Within DFT (r2SCAN), HfZr$_2$TiSi$_8$ (space group Amm2) is found to have a computed E$_{gap}$ of 0.00 eV.
Within DFT (PBEsol), BiGaO3 (space group R3c) is found to have an enthalpy of formation of -1.61 eV per atom.
Within PET-OMAD-S (machine-learned potential), HfTi$_3$Si$_2$Ge$_2$ (space group Pmm2) is found to have a bulk modulus of 126 GPa.
Within SevenNet-0 (machine-learned potential), In$_2$GaAl$_3$N$_6$ (space group Cm) is found to have a frequency of the lowest Γ-point optical mode (negative values denote imaginary frequencies) of 92.86 cm-1.
Within SevenNet-0 (machine-learned potential), Hg$_2$SSe (space group P3m1) (+3% biaxial strain in the (0001) plane, other dimensions held) is found to have an E(ε) − E(0) of 14.84 meV atom⁻¹ and a ⟨σ$_∥$⟩ (tension positive) of 2.547 GPa.
Experiment gives unstrained CdTe (F-43m) a band gap of 1.44 eV. Within GW (G0W0 from PBE), cubic CdTe (+0.5% uniaxial strain along [001]) is found to have a computed E$_{gap}$ of 1.26 eV.
Within DFT (r2SCAN), KLaHfTiO6 (space group F-43m) (remark: doubtful) is found to have a CBM effective mass of 0.67 m0.
Within DFT (PBEsol), Li$_2$TaNbO$_6$ (space group R3) is found to have a harmonic mean of the directional hole effective masses of 2.056 m0.
Al$_2$InGaO$_6$ (space group R3) (at 6 GPa) was studied in LAK, where its V/N equals 9.7 Å³ per atom.
Experimentally, HfO2 (phase not stated) has a formation enthalpy of -1118 kJ/mol (298 K). Within DFT (PBEsol), cubic HfO2 (space group Fm-3m) (remark: doubtful: it includes the strain energy of another functional's geometry) is found to have an enthalpy of formation of -3.55 eV per atom.
AgCo$_2$Ni (space group P4mm) was studied in EAM (force field), where its V/N equals 12.8 Å³ per atom.
zinc blende GaAs (+1.6% uniaxial strain along [110], other dimensions held) was studied in DFT (PBE), where its frequency of the lowest Γ-point optical mode (negative values denote imaginary frequencies) equals 242.9 cm-1.
In$_3$AlN$_4$ (space group Cm) (-0.75% biaxial strain in the (001) plane) was studied in PET-OMAD-S (machine-learned potential), where its V/N equals 14.0 Å³ per atom.
I (space group Fmmm) (at 2 GPa) was studied in DFT (PBE), where its D(E) averaged from about 0.4 eV below to about 0.4 eV above E$_F$ equals 0.515 states/eV per atom.
Within MACE-MPA-0 (machine-learned potential), Sr$_2$NbTiO$_6$ (space group P4/mmm) (remark: without LO-TO splitting) is found to have a highest-frequency Γ mode without LO–TO splitting of 643 cm-1.
TiWO$_4$ (space group Cmmm) (-1.2% biaxial strain in the (001) plane) was studied in DFT (r2SCAN), where its D(E) averaged from about 0.2 eV below to about 0.2 eV above E$_F$ equals 0.613 states/eV per atom.
Nb3MoSi8 (space group P2/m) was studied in optB88-vdW, where its D(E) averaged from about 0.4 eV below to about 0.4 eV above E$_F$ equals 0.313 states/eV per atom.
Pb$_2$LaNbO$_6$ (space group C2/m) was studied in DFT (PBEsol), where its CBM effective mass equals 0.36 m0.
V4CoAs (space group P4/mcc) was studied in DFT (PBE), where its maximum spin magnetic moment on a single atom equals 0.000 μ_B.
Dy$_2$Ru$_9$Fe$_3$P$_7$ (space group P$\bar{6}$) was studied in DFT (PBE), where its unit-cell edge length a equals 9.485 Å and its unit-cell parameter c equals 3.812 Å.
Within PBE+D3(BJ), LaSbN$_2$I$_2$ (space group Pmm2) is found to have an enthalpy of formation of -0.52 eV per atom.
Within WC, CsLiSnN$_2$ (space group P$\bar{4}$m2) (+1% biaxial strain in the (001) plane) is found to have a computed E$_{gap}$ of 0.45 eV.
A 2D sheet of WMoSe$_3$Te (+1.5% uniaxial strain in its plane, at right angles to a shortest lattice vector, other dimensions held) was studied in DFT (r2SCAN) (remark: doubtful), where its conduction band minimum below the vacuum level equals 4.18 eV.
Within Tersoff (force field), Ge$_5$Si$_7$ (space group Cm) (-0.5% biaxial strain in the (001) plane) is found to have an E(ε) − E(0) of 0.553 meV atom⁻¹ and a ⟨σ$_∥$⟩ (tension positive) of -0.823 GPa.